Simulation summary

magnesium silicon arsenide (Pna2_1, #33) | PBEsol | volume: 23.4 Å³ per atom
In4Ga2As3PSb2 (P1, #1) | PBEsol | ΔE_f: -0.16 eV atom⁻¹
Zr4TiZn intermetallic (P4/mmm, #123) | PET-OMat-S (machine-learned potential) | lowest zone-center optical phonon frequency (negative if imaginary): 72.35 1/cm
hafnium indium nitride (HfIn2N2) (Pm, #6) | rVV10 (remark: doubtful: the cell and its end members may not have kept one structure) | E_mix (ref. In3N2 and Hf3N2, both R-3m): -87.90 meV/atom
zinc yttrium selenide (ZnY4Se7) (Cm, #8) | PBEsol+U | harmonic mean of the directional hole effective masses: 0.500 mₑ
cesium scandium aluminum telluride (Cs2ScAlTe4) (C2, #5), (001) in-plane biaxial strain of +2% | r2SCAN | a: 8.624 Å | lattice constant b: 13.89 Å | unit-cell parameter c: 6.602 Å | ρ: 3.885 g/cm³ | mean nearest-neighbor separation: 3.005 Å | shortest Te–X distance (X in the first shell): 2.640 Å
sodium silver gold sulfide (NaAg2AuS2) (C2/m, #12) | r2SCAN | computed band gap: 1.67 eV
GeN3Cl (P2_1/m, #11), using the PbN3Cl cell parameters | HSE06 | computed smallest valence-to-conduction band gap at the same k-point: 3.631 eV
dihafnium nitride (I4_1/amd, #141), using the Ti2N cell parameters | SevenNet-0 (machine-learned potential) | lowest zone-center optical phonon frequency (negative if imaginary): 103.0 1/cm
MgPtRhIn intermetallic (F-43m, #216) | PBEsol | density of electronic states g(E) within roughly 0.2 eV on either side of the Fermi level: 0.537 states/eV per atom | Fermi-surface average of v_F: 4.706 10⁵ m/s | ħω_p (directional average): 5.348 eV | product of resistivity and electron mean free path, averaged over directions: 10.89 10⁻¹⁶ Ω m²
Cu2ZnSnSe3S (Cm, #8) | r2SCAN | computed band gap: 0.00 eV [experiment: Cu2ZnSn(S0.25Se0.75)4 (alloy, kesterite, I-4): optical gap = 1.1 eV (film, solar cell absorber, S/(S+Se) ratio by EDS, external quantum efficiency)]
BaPdO3 (P6322) | r2SCAN | ΔE_f: -1.60 eV atom⁻¹
ordered AlP0.8As0.2 (I-4, #82), at 1.5 GPa | PBEsol | volume: 20.6 Å³ per atom
Ir2Ni intermetallic (Immm, #71) | r2SCAN | electrical resistivity at 300 K: 11.0 μΩ-cm
lanthanum niobate (I4_1/a, #88) | PBEsol | computed band gap: 4.15 eV [experiment: LaNbO4 (C2/c): optical gap = 4.35 eV (from a fit that allows for excitons, at an unstated temperature, by diffuse reflectance, on a powder)]
L12 Ni3Sn (Pm-3m) | vdW-DF2 | volume: 14.2 Å³ per atom [experiment: volume = 13.03 Å³/atom (diffraction)]
Cu2ZnGeTe4 (I-4) | PET-OMAD-S (machine-learned potential) | ΔE_f: -0.13 eV atom⁻¹
scheelite-type calcium molybdate, ε = +3% along [110], all other strain components zero | r2SCAN0 | computed band gap: 6.10 eV [experiment: unstrained CaMoO4 (tetragonal scheelite, I41/a): band gap = 4.5 eV (single crystal, optical absorption)]
Rb3TeF (Pm-3m, #221), (001) in-plane biaxial strain of +2% | HSE06 | ρ: 3.792 g/cm³ | mean nearest-neighbor separation: 3.023 Å | shortest Te–X distance (X in the first shell): 3.948 Å | maximum distance from Te to its first-shell neighbors: 4.005 Å | lattice strain Δd/d_0 of the (001) planes: -0.945 %
LuAs2P (Pm, #6) | PET-OMat-S (machine-learned potential) | bulk modulus: 71 GPa
ordered W0.25Mo0.75C (Pmm2, #25) | HSE06 | volume: 10.2 Å³ per atom
ordered Mg0.5Zn0.5O (P4/nmm, #129) | r2SCAN | volume: 9.5 Å³ per atom
ordered Mn2Ga0.5Al0.5 (Cmmm, #65), (001) in-plane biaxial strain of -2.4% | HSE06 | computed band gap: 0.00 eV
InAl3AsSb3 (Cm), at 3 GPa | PBEsol (remark: without LO-TO splitting) | highest phonon wavenumber at q = 0 (without LO–TO splitting): 370 1/cm
Sb2SSe2 (C2/m, #12) | r2SCAN+D4 | volume: 26.3 Å³ per atom
CaReBr5Cl (P1, #1) | HSE06 (remark: not the ground state) | largest local spin magnetic moment μ_spin: 2.151 μ_B
ZrSi2C3 (Pmm2, #25) | PET-MAD-S 1.6 (machine-learned potential) | lowest zone-center optical phonon frequency (negative if imaginary): 112.7 1/cm
scandium oxysulfide (Immm, #71) | r2SCAN | average ε_∞: 4.941 | direction-averaged n(0): 2.223
BaCu2Al intermetallic (R-3m, #166) | PBEsol+D3(BJ) | ΔE_f: -0.12 eV atom⁻¹
lead phosphide (Pb3P4) (P-43m, #215) | PBEsol | bulk modulus: 18 GPa
MgAgZn2 intermetallic (I-4m2, #119) | HSE06 | computed band gap: 0.00 eV
rhombohedral aluminium carbide (R-3m, #166), (11-20) in-plane biaxial strain of -1.5% | DD-r2SCANH | computed smallest valence-to-conduction band gap at the same k-point: 3.098 eV